DFT results

| Compound | Symmetry | Case | Functional | Remark | Result | measured |
|---|---|---|---|---|---|---|
| intermetallic Zr2Co2Li | Immm, #71 | -3% uniaxial strain along [010], other dimensions held | MS2 | doubtful: the average over energy may be far from the value at the Fermi level itself, and can even change the other way | N(E) within ~0.2 eV of E_F 0.765 states/eV per atom | - |
| intermetallic NbAl6 | C2/m, #12 | - | TM | - | N(E) within ~0.2 eV of E_F 0.489 states/eV per atom | - |
| hafnium carbide (HfC) | Fm-3m, #225 | on the lattice of TiC | r²SCAN | - | N(E) within ~0.2 eV of E_F 0.114 states/eV per atom | - |
| HfRh | P4/mmm | - | WC | - | N(E) within ~0.2 eV of E_F 0.961 states/eV per atom; average v_F 5.141 10⁵ m/s | - |
| intermetallic Pt2Ni3Al5 | C2/m, #12 | +3% biaxial strain in the (001) plane | LDA | - | N(E) within ~0.2 eV of E_F 0.388 states/eV per atom | - |
| intermetallic Mn2CoPtNi2 | P4mm, #99 | - | LDA | - | N(E) within ~0.2 eV of E_F 1.335 states/eV per atom; spin polarisation in the vicinity of the Fermi level 32.62 %; c11 242.0 GPa; c12 269.5 GPa; c13 207.4 GPa; c33 232.2 GPa | - |
| ytterbium manganese germanide (YbMn2Ge2) | I4/mmm, #139 | +1.6% biaxial strain in the (001) plane | r²SCAN | not the ground state; 4f moments left out | N(E) within ~0.2 eV of E_F 0.379 states/eV per atom; spin polarisation in the vicinity of the Fermi level 1.61 %; maximum local spin moment 3.867 μB; strain energy per atom 3.382 meV/atom; mean in-plane normal stress in the tension-positive convention 1.911 GPa | YbMn2Ge2 (I4/mmm): ordered moment = 3.03 μB (for Mn, at 10 K, by neutron diffraction, on a powder) |
| Ge2SnTe4 | C2/m, #12 | -1.6% biaxial strain in the (001) plane | r²SCAN | - | N(E) within ~0.2 eV of E_F 0.370 states/eV per atom; strain energy per atom 3.450 meV/atom; mean in-plane normal stress in the tension-positive convention -1.101 GPa | - |
| barium zinc antimonide (BaZnSb2) | P4/nmm, #129 | +2.4% biaxial strain in the (001) plane, other dimensions held | HSE06 | doubtful | N(E) within ~0.2 eV of E_F 0.111 states/eV per atom | - |
| MoTl2Br5I | I4mm, #107 | - | mBEEF | - | N(E) within ~0.2 eV of E_F 0.249 states/eV per atom; spin polarisation in the vicinity of the Fermi level 99.99 %; maximum local spin moment 1.782 μB | - |
| cesium platinum oxide (Cs4PtO4) | C2/m, #12 | - | BLYP | - | N(E) within ~0.2 eV of E_F 1.328 states/eV per atom | - |
| HfN | P63/mmc | -2.25% uniaxial strain along [0001], other dimensions held | r²SCAN | - | N(E) within ~0.2 eV of E_F 0.229 states/eV per atom; strain energy per atom 11.14 meV/atom; uniaxial tensile stress (negative in compression) -14.11 GPa | - |
| GeSiC | Ima2, #46 | at 1.5 GPa | BEEF-vdW | - | N(E) within ~0.2 eV of E_F 0.391 states/eV per atom | - |
| Ru3Al2Si | Cmmm | +3% biaxial strain in the (100) plane | PBEsol | - | N(E) within ~0.2 eV of E_F 0.615 states/eV per atom; strain energy per atom 28.94 meV/atom; mean in-plane normal stress in the tension-positive convention 11.67 GPa | - |
| intermetallic Ca5PdAg4 | P4/mmm, #123 | +1% uniaxial strain along [100] | LDA | - | N(E) within ~0.2 eV of E_F 0.586 states/eV per atom; strain energy per atom 0.395 meV/atom; uniaxial tensile stress (negative in compression) 0.410 GPa | - |
| LaErLi2Si2 | P-3m1 | on the lattice of LaErCu2Si2 | r²SCAN | - | N(E) within ~0.2 eV of E_F 0.326 states/eV per atom; spin polarisation in the vicinity of the Fermi level -22.61 %; maximum local spin moment 2.998 μB | - |
| BaCuGa2 | Cmcm | - | r²SCAN+SOC | - | N(E) within ~0.2 eV of E_F 0.413 states/eV per atom | - |
| lanthanum ruthenium cobalt silicide (LaRuCoSi2) | I-4m2, #119 | - | LDA | - | N(E) within ~0.2 eV of E_F 0.531 states/eV per atom | - |
| calcium tin nitride (Ca2SnN2) | C2/m, #12 | - | LDA | - | N(E) within ~0.2 eV of E_F 0.153 states/eV per atom | - |
| intermetallic Sc5MnPd4 | P4/mmm, #123 | - | r²SCAN+rVV10 | - | N(E) within ~0.2 eV of E_F 0.759 states/eV per atom; spin polarisation in the vicinity of the Fermi level -19.61 %; maximum local spin moment 3.823 μB | - |
| intermetallic WCo7 | I4/mmm, #139 | - | v2-sregTM | - | N(E) within ~0.2 eV of E_F 0.976 states/eV per atom; spin polarisation in the vicinity of the Fermi level -50.50 %; maximum local spin moment 1.773 μB | - |
| intermetallic FeCo3Ni | P21/m, #11 | on the lattice of FeCo3Pt | PBEsol | - | N(E) within ~0.2 eV of E_F 1.054 states/eV per atom; spin polarisation in the vicinity of the Fermi level -67.92 %; maximum local spin moment 2.738 μB | - |
| GeBiGaTe4 | - | isolated sheet | WC | - | N(E) within ~0.2 eV of E_F 0.213 states/eV per atom | - |
| 1T-WS2 | P-3m1 | - | LDA | - | N(E) within ~0.2 eV of E_F 0.397 states/eV per atom; average v_F 4.305 10⁵ m/s | - |
| MoRu2 | C2/m | +1% uniaxial strain along [100] | r²SCAN | - | N(E) within ~0.2 eV of E_F 0.793 states/eV per atom; strain energy per atom 1.779 meV/atom; uniaxial tensile stress (negative in compression) 3.953 GPa | - |
| intermetallic MoNi5 | P-62m, #189 | - | r²SCAN | - | N(E) within ~0.2 eV of E_F 1.105 states/eV per atom | - |
| neptunium palladium silicide (NpPd2Si2) | I4/mmm, #139 | - | WC | not the ground state | N(E) within ~0.2 eV of E_F 1.822 states/eV per atom; spin polarisation in the vicinity of the Fermi level 61.55 %; maximum local spin moment 3.387 μB | - |
| zirconium molybdenum nitride (Zr4MoN4) | I4/m, #87 | -1.5% biaxial strain in the (001) plane | LDA | - | N(E) within ~0.2 eV of E_F 0.212 states/eV per atom | - |
| AsS | Fm-3m, #225 | - | PBEsol+D3(BJ) | - | N(E) within ~0.2 eV of E_F 0.620 states/eV per atom; average v_F 11.82 10⁵ m/s | - |
| lithium titanium lead oxide (LiTiPb2O6) | I4/m, #87 | - | r²SCAN | - | N(E) within ~0.2 eV of E_F 0.298 states/eV per atom | - |
| RbAg3I6 | Cmmm | at 6 GPa | HSE06 | - | N(E) within ~0.2 eV of E_F 0.326 states/eV per atom | - |
| vanadium rhenium selenide (VReSe4) | Cm, #8 | at 2 GPa | r²SCAN-L | - | N(E) within ~0.2 eV of E_F 0.352 states/eV per atom | - |